DFT results

Q: What does LAK give for NaCl-type AlAs ((001)-plane biaxial strain: +3%)?
A: The volume per atom is 19.3 Å³/atom.
In experiments on unstrained AlAs (F-43m), the volume is 22.67 Å³/atom (diffraction).

Q: What does PBEsol give for wurtzite MgO?
A: The calculated Eg^dir is 3.367 eV.
Experiment gives MgO (rock salt, Fm-3m) a band gap of 7.7 eV.

Task: estimate the GW (G0W0 from LDA) result for YScO3 in P3m1.
Answer: calculated Eg^dir 6.039 eV

Task: estimate the RPBE result for Mg2ZrSiO6 in R3 (remark: doubtful: it includes the strain energy of another functional's geometry).
Answer: E_f -2.64 eV per atom

Q: What does PET-MAD-S 1.6 (machine-learned potential) give for Sn2GeSi5 in Cm (remark: without LO-TO splitting)?
A: The highest phonon wavenumber at q = 0 (without LO–TO splitting) is 450 cm^-1.

Task: estimate the SevenNet-l3i5 (machine-learned potential) result for RhPt in R-3m.
Answer: volume per atom 15.0 Å³/atom

Task: estimate the rSCAN result for TiSi in Cmmm.
Answer: near-Fermi-level density of states (DOS, window half-width ≈ 0.2 eV) 0.503 states/eV per atom

Task: estimate the PBEsol result for ZnSnAsSb in R3m (+2% uniaxial strain along [1-100]).
Answer: a 4.315 angstrom, unit-cell edge length c 21.11 angstrom, crystal density 5.649 g/cc, avg. NN distance rNN 2.586 angstrom, min. As–1NN distance 2.492 angstrom and d_max from As to its first coordination shell 2.593 angstrom